compound, symmetry, method, calculated smallest direct gap [eV], experiment
Zn₂ScTe₃F, "P6̄m2, hexagonal", DFT (r2SCAN), 0.967, -
tetragonal strontium magnesium molybdate, -, HSE06@PBE, 4.000, "band gap = 2.7 eV (powder, diffuse reflectance)"
GaScAu₂S₄, "P3̄m1, trigonal", DFT-PBE, 0.833, -
ZnPbSSe, P3m1, HSE06@PBE, 2.162, -
Cd2SeTe, P3m1, HSE06@PBE, 0.813, -
BiNbLi₂O₆, "R3̄, rhombohedral", DFT-PBE, 1.818, -
rutile titania, "P4₂/mnm, tetragonal", HSEsol, 3.224, smallest direct gap = 3.2 eV (rutile)
GaAlIn₂O₆, "R3, rhombohedral", PBE0@PBE, 4.223, -